Calculated properties

At the PET-OMat-S (machine-learned potential) level, ordered Cs1.5Rb0.5Te [P-4m2] (ε_biax = -1.5% in the (001) plane) shows an energy relative to the unstrained structure of 1.547 meV per atom and a mean in-plane stress σ∥ (positive = tensile) of -0.280 GPa.

According to MS-PBEl, Ti5Pd [Cmmm] has a DOS within ~0.2 eV of EF of 1.251 states/eV per atom.

According to rVV10, NbZnI4 [C2/m] has a lowest optical-branch frequency at the BZ center (negative for an imaginary mode) of 49.90 cm^-1.

According to GGA-PBEsol, Nb2MoAlC2 [P63mc] has a bulk elastic modulus of 225 GPa.

According to PET-OMat-S (machine-learned potential), WMnNiAl [F-43m] (sheared by +3% between the [001] and [110] axes) (remark: without LO-TO splitting) has a top zone-centre optical mode of 336 cm^-1.

According to HSE, Ba4AsBiO [I4mm] has an atomic volume of 35.6 Å³ per atom.

According to LDA, CaMg2Sb2 [P-3m1] (at a pressure of 6 GPa) has an atomic volume of 24.1 Å³ per atom. When CaMg2Sb2 (P-3m1) at ambient pressure is measured, the volume is 28.51 Å³/atom (diffraction).

At the vdW-DF3-opt2 level, ordered Ga0.75Al0.25N [P3m1] (ε_biax = +1.2% in the (0001) plane) shows an energy relative to the unstrained structure of 4.106 meV per atom and a mean in-plane stress σ∥ (positive = tensile) of 4.878 GPa.